DFT results

When neutral interstitial H in alpha-NaAlO2 (space group R-3m) (52-atom cell) is calculated with PBE, the net spin moment of the cell is 1 μB and the largest spin moment on one atom is 0.502 μB. We ran PET-OMat-S (machine-learned potential) on monoclinic Al5 Co1 (space group P2/m) and found that its volume is 14.7 Å³/atom. We ran PBEsol on Ga substituting for Cu in Ba2LaCu2TaO8 (space group P4/mmm) (1 in 4) and found that its density of states within about 0.4 eV of the Fermi level is 0.102 states/eV per atom. When monoclinic O4 Ta1 Y1 (space group P21/c) is calculated with MACE-MPA-0 (machine-learned potential), the energy of formation is -3.37 eV/atom. In experiments on O4 Ta1 Y1 (M' monoclinic, P2/c), the formation enthalpy is -2067 kJ/mol (powder, 298 K, oxide melt solution calorimetry with literature oxide enthalpies). We ran PBEsol on neutral In on the Al site (next to 2 As, 2 P and 2 Sb) in orthorhombic Al3 As2 In1 P1 Sb1 (space group Amm2) (32-atom cell, from the pure elements) and found that its defect formation energy is 0.76 eV. When a (010)-oriented orthorhombic I1 In1 surface (space group Cmcm) (18.6 Å film) is calculated with LDA, the ionization energy is 4.62 eV. We ran PET-OMAD-S (machine-learned potential) on cubic Ba3 Sr1 (space group Fm-3m) and found that its shear modulus (Hill average) is 5.30 GPa, its Young's modulus (Hill average) is 13.29 GPa, its energy of mixing from Ba and Sr in the Im-3m structure is 1.030 meV/atom, its Poisson's ratio (Hill average) is 0.254, its longitudinal speed of sound in a polycrystal is 2.088 km/s and its transverse speed of sound in a polycrystal is 1.199 km/s. When a (11-20)-oriented trigonal Al2 N1 P1 surface (space group P3m1) (3.4 Å film) is calculated with LDA, the surface energy is 0.58 J/m2. When neutral Rh on the Al site (site 3 of 5) in orthorhombic Al5 Rh1 (space group Amm2) (36-atom cell, Rh-rich) is calculated with PBEsol, the defect formation energy is -2.50 eV. When α-quartz SiO2 is calculated with PBE, the volume is 13.4 Å³/atom. Experimentally, it has a volume of 12.56 Å³/atom (diffraction). When a (001)-oriented orthorhombic Cl1 K1 O4 surface (space group Pnma) (10.9 Å film) is calculated with PBEsol, the calculated smallest direct gap is 5.696 eV. When bulk Cl1 K1 O4 (Pnma) is measured, the band gap is 6.0 eV (approximate value). When the (100) surface of LiCu3 (space group I4/mmm) (7.3 Å film) is calculated with PBEsol+D3(BJ), the work function is 3.89 eV. We ran PBE on Bi substituting for Sn in Pb2TiSnO6 (space group P4mm) (1 in 4) and found that its lattice constant a is 3.904 Å, its lattice constant c is 9.865 Å, its mean distance from the doped site to its 5 nearest neighbours is 2.202 Å and its change in volume per atom is 2.171 %. We ran PBE+D3(BJ) on a 2D sheet of monoclinic Ga2 Se1 Te1 (space group Cm) (2 layers) (remark: doubtful) and found that its ionization energy is 5.31 eV. We ran HSE06@PBE on a (11-20)-oriented trigonal Cd3 S2 Se1 surface (space group P3m1) (4.3 Å film) and found that its calculated band gap is 2.87 eV. We ran r2SCAN on C16 Zr2Ni (space group I4/mcm) and found that its lattice constant a is 6.469 Å, its lattice constant c is 5.244 Å, its density is 7.298 g/cm³, its mean distance to the nearest neighbour is 2.708 Å and its shortest distance between two atoms is 2.622 Å. In experiments on it, a = 6.49, c = 5.252 Å and the density is 7.234 g/cm³ (single crystal, 293 K).